Q: What does r²SCAN give for Cs2HgCdF6 (Fm-3m)?
A: The r2SCAN-calculated ε_inf is 2.68.

Q: What does r²SCAN give for monoclinic Ca2SrTeO6 (P2_1, No. 4)?
A: The net magnetization is 0.0 μ_B/atom.

Q: What does r2SCAN+U give for tetragonal CoBi2O6 (P4_2/mnm, No. 136)?
A: The maximum atomic magnetic moment μ_max is 2.61 Bohr magnetons, the saturation magnetisation μ_0M_s is 0.00 T, the unsigned degree of spin polarisation at EF is 0.0 % and the E(lowest non-FM order) − E(FM) is -8 meV per magnetic atom.

Task: estimate the r²SCAN result for AlV2C MAX phase (P6_3/mmc, No. 194).
Answer: ΔHf -0.6 eV atom⁻¹
In experiments on AlV2C (P63/mmc), the formation enthalpy is -188 kJ/mol (give or take 0.037, at 298 K, from a reaction's equilibrium temperature).

Task: estimate the r2SCAN+rVV10 result for Cu(IO3)2 (P21) (remark: the magnetic order is undecided).
Answer: net magnetization 0.1 μ_B/atom

Task: estimate the r2SCAN+rVV10 result for rhombohedral UNaF6 (R-3, No. 148).
Answer: density ρ 5.02 g/cm^3, decomposition energy ΔEd (compound minus competing phases) -40 meV/atom and cohesive energy Ec 5.22 eV atom⁻¹

Q: What does r²SCAN give for cubic Rh7Yb4As6 (Im-3m, No. 229)?
A: The ΔHf is -1.0 eV atom⁻¹.

Task: estimate the r2SCAN+rVV10 result for orthorhombic TiCu2I2Cl3 (Cmcm, No. 63).
Answer: cell volume per atom 25 Å³/atom

Q: What does r2SCAN+rVV10 give for RbAgBr3 (C2/m)?
A: The net magnetization is 0.0 μ_B/atom.

Q: What does an optimally tuned hybrid with spin-orbit coupling give for enargite-type Cu3PS4?
A: The calculated band-gap energy is 2.5 eV.

Task: estimate the r²SCAN result for orthorhombic Ir2HfB2 (Fddd, No. 70).
Answer: bulk elastic modulus 243 GPa

Q: What does r²SCAN give for tetragonal Sn2Pt2MnTa (P-4m2, No. 115)?
A: The maximum atomic magnetic moment μ_max is 4.21 Bohr magnetons, the saturation magnetisation μ_0M_s is 0.38 T, the unsigned degree of spin polarisation at EF is 99 % and the E(lowest non-FM order) − E(FM) is 22 meV per magnetic atom.

Task: estimate the HSE result for AgNS2O4F2 (C2).
Answer: calculated direct band gap 5.44 eV

Q: What does r2SCAN+rVV10 give for orthorhombic CrS (Cmcm, No. 63) (remark: the magnetic order is undecided)?
A: The maximum atomic magnetic moment μ_max is 3.21 Bohr magnetons, the saturation magnetisation μ_0M_s is 0.00 T and the unsigned degree of spin polarisation at EF is 0.0 %.
As measured, CrS (monoclinic, C2/c) has an ordered moment of 3.4 μB (for Cr, neutron diffraction).

Task: estimate the r²SCAN result for tetragonal VTiLiO4 (P4_122, No. 91).
Answer: density ρ 3.92 g/cm^3, decomposition energy ΔEd (compound minus competing phases) 2 meV/atom and cohesive energy Ec 6.08 eV atom⁻¹

Q: What does derived from diffusion Monte Carlo on cohesion (with LDA's fixed nodes, against r2SCAN+rVV10) give for trigonal ZrSeS (P3m1, No. 156)?
A: The downward DMC correction to the cohesive energy is 0.07 eV atom⁻¹.

Task: estimate the r2SCAN linear response result for trigonal Cr2CCl2 (P-3m1, No. 164) (transition: Néel).
Answer: Weiss constant θ from linear-response Jij -310 K, magnon bandwidth from linear-response theory 583 meV and spin-wave speed c from linear-response exchange parameters 96.0 km/s

Task: estimate the r²SCAN result for spinel Cr4FeCuS8.
Answer: maximum atomic magnetic moment μ_max 3.47 Bohr magnetons, saturation magnetisation μ_0M_s 0.34 T and E(lowest non-FM order) − E(FM) -122 meV per magnetic atom
In experiments on it, the ordered moment is 3.06 μB (powder, for Fe, neutron diffraction). In experiments on Fe0.5Cu0.5Cr2S4 (alloy, cation-ordered spinel, F-43m), the saturation moment per atom is 0.247 μB (298 K, room temperature, not low-temperature saturation, vibrating sample magnetometer).

Q: What does Boltzmann equation in r2SCAN give for RaIn2Po4 (I422) (temperature: 300)?
A: The average lattice thermal conductivity at room temperature from the Boltzmann transport equation with r2SCAN is 0.73 W m⁻¹ K⁻¹, the worst-direction phonon thermal conductivity kph at room temperature (Boltzmann transport, r2SCAN) is 0.49 W m⁻¹ K⁻¹, the anisotropy factor κ_lat(max)/κ_lat(min) at room temperature from the BTE with the r2SCAN meta-GGA is 2.43, the mean relative spectral width of the phonon modes at room temperature from Boltzmann transport theory at the r²SCAN level is 2.3 % and the relative coherence contribution to the lattice thermal conductivity at room temperature (BTE, r2SCAN) is 7 %.

Task: estimate the GGA-PBE result for CaBeAsH (P3m1).
Answer: calculated direct band gap 2.15 eV

Q: What does r2SCAN+rVV10 give for Rb4RaPu3O12 (Cm)?
A: The cell volume per atom is 19 Å³/atom.

Task: estimate the r2SCAN+D4 result for IrAsI (P-3m1).
Answer: ΔHf -0.2 eV atom⁻¹

Q: What does r2SCAN+rVV10 give for tetragonal CuBaSi2O6 (P4/mmm, No. 123)?
A: The net magnetization is 0.0 μ_B/atom.

Q: What does HSE give for monoclinic TaRbCs2S4 (P2_1/c, No. 14)?
A: The net magnetization is 0.0 μ_B/atom.